How well do first-principles methods describe Na6CdS4 (P63mc)?

Lattice constant a: calculated: DFT-r2SCAN 9.106 Å | experiment: 9.124 Å (hexagonal)
Band gap: calculated: DFT-PBEsol 1.94 eV; DFT-HSE06 3.03 eV; DFT-r2SCAN 2.59 eV; SOGGA 1.91 eV | experiment: 2.92 eV (diffuse reflectance)
Lattice constant c: calculated: DFT-r2SCAN 6.961 Å | experiment: 6.973 Å (hexagonal)